## BaPbSn2O6 (No. 25)
PBE results
lattice constant a: 4.176 Å
lattice constant b: 8.329 Å
lattice constant c: 4.175 Å
density: 7.752 g/cm³
mean distance to the nearest neighbour: 2.207 Å
shortest distance from Ba to its first shell of neighbours: 2.904 Å

## CuI2, ultrathin sheet
PBEsol results
density of states within about 0.2 eV of the Fermi level: 1.294 states/eV per atom

## Hf3TiN4 (No. 221)
MACE-MPA-0 (machine-learned potential) results
formation energy: -1.80 eV/atom

## FeNiSi2O6 (No. 148), +2% (0001) biaxial strain, out-of-plane dimension fixed
PBE results
density of states within about 0.2 eV of the Fermi level: 0.496 states/eV per atom
spin polarisation near the Fermi level: -100 %
largest spin moment on one atom: 3.730 μB
mean in-plane stress, positive in tension: 6.057 GPa

## RuFeO3 (No. 160)
vdW-DF-C09 results
magnetic moment: 0.00 μB/atom

## HfZrSe4 (No. 164), sheared by +3.6% between the [1-100] and [11-20] axes
optB88-vdW results
remark: without LO-TO splitting
highest zone-center phonon: 254 cm-1

## LaCu2 (P6/mmm), at 1.5 GPa
LDA+SOC results
density of states within about 0.2 eV of the Fermi level: 0.605 states/eV per atom
mean Fermi velocity: 5.370 10⁵ m/s

## Pb3GeTe4 (P4/mmm)
PBEsol results
formation energy: -0.26 eV/atom

## NbWO4 (No. 65), biaxially strained by +2% in the (001) plane
PBE results
longest distance from Nb to its first shell of neighbours: 2.108 Å
strain normal to the (001) plane: -1.332 %

## In2GaAl3N6 (No. 8)
LDA results
remark: doubtful: it includes the strain energy of another functional's geometry
formation energy: -0.95 eV/atom

## LaFe4Sb12 (No. 204), biaxially strained by +1.5% in the (111) plane
PBEsol results
density of states within about 0.4 eV of the Fermi level: 0.363 states/eV per atom
spin polarisation near the Fermi level: -36.39 %
largest spin moment on one atom: 0.276 μB
energy relative to the unstrained cell: 5.315 meV/atom
mean in-plane stress, positive in tension: 2.566 GPa

## Pr2CuO4 (I4/mmm)
PBEsol results
largest spin moment on one atom: 1.688 μB
experiment: ordered moment = 0.4 μB (for Cu, neutron scattering)

## ZrMoN2 (No. 164)
RPBE results
volume: 11.3 Å³/atom

## ZnS (No. 186), biaxially strained by +1.6% in the (0001) plane
r²SCAN results
strain normal to the (0001) plane: -0.908 %

## HgBa2CuO4 (No. 123)
RPBE results
density of states within about 0.2 eV of the Fermi level: 0.090 states/eV per atom

## Cu2PtNi (No. 156)
PBE results
remark: doubtful
Drude plasma energy (along c): 4.697 eV

## InGaAl4N6 (No. 8), -2.25% axial strain in the [100] direction
PBEsol results
lattice constant a: 11.48 Å
lattice constant b: 3.198 Å
lattice constant c: 7.614 Å
density: 4.625 g/cm³
mean distance to the nearest neighbour: 1.904 Å
shortest distance from Al to its first shell of neighbours: 1.851 Å

## Pt2PdNiSi4 (No. 6), 10 GPa
LDA results
density of states within about 0.2 eV of the Fermi level: 0.276 states/eV per atom

## Li2TaNbO6 (C2/m), +2.4% uniaxial strain along [100]
HSE06@PBE results
calculated band gap: 5.73 eV

## WSSe, ultrathin sheet
revPBE results
calculated smallest direct gap: 1.578 eV

## wurtzite AlSb (P63mc), -0.75% uniaxial strain along [0001]
revPBE+D3(BJ) results
remark: without LO-TO splitting
highest zone-center phonon: 338 cm-1
experiment: unstrained AlSb (F-43m): highest zone-centre phonon = 319 cm⁻¹ (infrared reststrahlen reflectivity)

## c-Zr3N4
GLLB-SC results
calculated smallest direct gap: 2.036 eV
experiment: band gap = 1.6 eV (cubic (c-Zr3N4))

## MnCr2O4 (No. 109), biaxially strained by +3% in the (100) plane
HSEsol results
magnetic moment: 0.00 μB/atom
experiment: unstrained MnCr2O4 (spinel, Fd-3m): saturation moment per atom = 0.171 μB

## HfTi2Nb3N6 (No. 12)
PBEsol results
calculated band gap: 0.00 eV

## Ag2Cu2TeO6 (C2/m), on the lattice of Na2Cu2TeO6
PBEsol+U results
magnetic moment: 0.00 μB/atom

## RuIn3 (No. 136), +3.6% (001) biaxial strain, out-of-plane dimension fixed
PBEsol results
remark: doubtful: the gap is so narrow that the bands may be inverted
hole mass (harmonic mean over directions): 0.273 m_e

## zinc-blende SiGe, biaxially strained by -0.75% in the (001) plane
PBE results
remark: without LO-TO splitting
highest zone-center phonon: 403 cm-1
experiment: Si0.5Ge0.5 (diamond-type random alloy, Fd-3m): highest zone-centre phonon = 490 cm⁻¹ (film, 300 K, Raman scattering)

## TaMo2S4TeSe, sheet
PW91 results
calculated band gap: 0.00 eV

## MnI2, ultrathin sheet, uniaxial strain εxx = +2%, x ∥ shortest lattice vector
HSE06 results
calculated band gap: 3.48 eV

## NiFe (No. 166)
PW91 results
density of states within about 0.2 eV of the Fermi level: 0.908 states/eV per atom
mean Fermi velocity: 3.436 10⁵ m/s
spin polarisation near the Fermi level: -60.05 %
largest spin moment on one atom: 2.556 μB
experiment: Fe0.5Ni0.5 (alloy, Fm-3m): ordered moment = 2.6 μB (for Fe, neutron diffraction and magnetometry)

## Co3NiSi8 (Cmmm), at 4 GPa
RPBE results
density of states within about 0.4 eV of the Fermi level: 0.274 states/eV per atom

## TiTaC2 (No. 166), keeping the ZrTaC2 lattice
PBEsol results
density of states within about 0.2 eV of the Fermi level: 0.336 states/eV per atom
mean Fermi velocity: 6.128 10⁵ m/s